tetragonal AlBN2 (space group P-4m2) (+2% (100) biaxial strain, out-of-plane dimension fixed) was studied in DFT (PBE), where its total (electronic + ionic) dielectric constant equals 11.7.

Within DFT (PBE), trigonal ordered Sc0.5Ga0.5N (space group P3m1) (+2% isotropic strain within the (11-20) plane) is found to have a total (electronic + ionic) dielectric constant of 13.7.

hexagonal lithium bismuthide (space group P63/mmc) (ε_[0001] = -1.6%, uniaxial) was studied in DFT (PBE) (remark: doubtful), where its total (electronic + ionic) dielectric constant equals 14.3.

tetragonal ordered Mg0.5Zn0.5O (space group P-4m2) (shear strain of +4.5% between the [100] and [001] directions) was studied in DFT (PBE), where its total (electronic + ionic) dielectric constant equals 7.8.

YAl3N4 (space group P3m1) (on the lattice of ScAl3N4) was studied in DFT (PBEsol), where its total (electronic + ionic) dielectric constant equals 10.4.

orthorhombic magnesium zinc oxide (MgZn2O3) (space group Imm2) (+3% isotropic strain within the (001) plane) was studied in DFT (PBE), where its total (electronic + ionic) dielectric constant equals 8.8.

hexagonal yttrium orthoaluminate (space group P63/mmc) was studied in DFT (PBEsol), where its total (electronic + ionic) dielectric constant equals 15.7. Experimentally, YAlO3 (Pnma) has a static permittivity of 16 (298 K).

tetragonal lithium strontium tin sulfide (Li2SrSnS4) (space group I-42m) (at p = 3 GPa) was studied in DFT (PBEsol), where its total (electronic + ionic) dielectric constant equals 10.2.

willemite-II silicon nitride (space group I-43d) (at p = 8 GPa) was studied in DFT (PBEsol), where its total (electronic + ionic) dielectric constant equals 9.5. In experiments on Si3N4 (amorphous) at ambient pressure, the static permittivity is 7.5 (298 K).

Within DFT (PBEsol), trigonal ordered Sc0.5In0.5N (space group P3m1) (-1.5% isotropic strain within the (0001) plane) is found to have a total (electronic + ionic) dielectric constant of 12.6.

Within DFT (PBE), orthorhombic ordered Hf0.5Zr0.5O2 (space group Cmmm) is found to have a total (electronic + ionic) dielectric constant of 33.9. In the lab, Hf0.5Zr0.5O2 (alloy, mixed orthorhombic/tetragonal) shows a static permittivity of 61 (298 K, 10 nm ALD film, oxygen-deficient (0.1 s ozone dose), 1 kHz, zero bias, small-signal capacitance).

Within DFT (PBEsol), orthorhombic aluminum tantalate (space group Cmmm) is found to have a total (electronic + ionic) dielectric constant of 39.8.

Hf3ZrO8 (space group P-42m) was studied in DFT (PBEsol) (remark: doubtful: two programs disagree under PBEsol), where its total (electronic + ionic) dielectric constant equals 60.8.

Within DFT (r2SCAN), Al2PAs (space group P-4m2) is found to have a total (electronic + ionic) dielectric constant of 9.8.

Within DFT (PBE), rutile germania (space group P42/mnm) (+1.5% isotropic strain within the (001) plane) (remark: doubtful) is found to have a total (electronic + ionic) dielectric constant of 17.3. Experiment gives unstrained GeO2 (P42/mnm) a static permittivity of 14.5 (single crystal, in the basal plane, infrared reflectance).

GaAl5P3As3 (space group P3m1) (-2% biaxial strain in the (0001) plane) was studied in DFT (r2SCAN), where its total (electronic + ionic) dielectric constant equals 10.1.

Within DFT (PBE), cubic rubidium fluoride (space group Pm-3m) is found to have a total (electronic + ionic) dielectric constant of 13.8. In experiments on RbF (NaCl structure, Fm-3m), the static permittivity is 6.5 (300 K).

sulvanite-type copper tantalum selenide (ε_[111] = +0.8%, uniaxial) was studied in r2SCAN+D3(BJ), where its total (electronic + ionic) dielectric constant equals 7.1.

Within DFT (PBE), Al3PAs2 (space group Imm2) is found to have a total (electronic + ionic) dielectric constant of 11.2.

beta-sodium disulfide (+3% isotropic strain within the (11-20) plane) was studied in DFT (PBEsol) (remark: doubtful), where its total (electronic + ionic) dielectric constant equals 8.3.

orthorhombic Au3TaS2Te2 (space group Cmm2) was studied in DFT-LDA (remark: doubtful), where its total (electronic + ionic) dielectric constant equals 10.1.

CuAlCl4 (space group P-42c) (-0.5% uniaxial strain along [001]) was studied in DFT (PBEsol), where its total (electronic + ionic) dielectric constant equals 4.6.

zinc-blende cadmium sulphide (under uniaxial strain of +2% in the [001] direction, other dimensions fixed) was studied in DFT (PBEsol) (remark: doubtful), where its total (electronic + ionic) dielectric constant equals 10.3. Experimentally, unstrained CdS (P63mc) has a static permittivity of 9.53 (single crystal, SAW substrate).

w-boron nitride (ε_[0001] = +2%, uniaxial) was studied in DFT (r2SCAN), where its total (electronic + ionic) dielectric constant equals 7.0. In the lab, unstrained BN (phase not stated) shows a static permittivity of 4.1 (bulk material).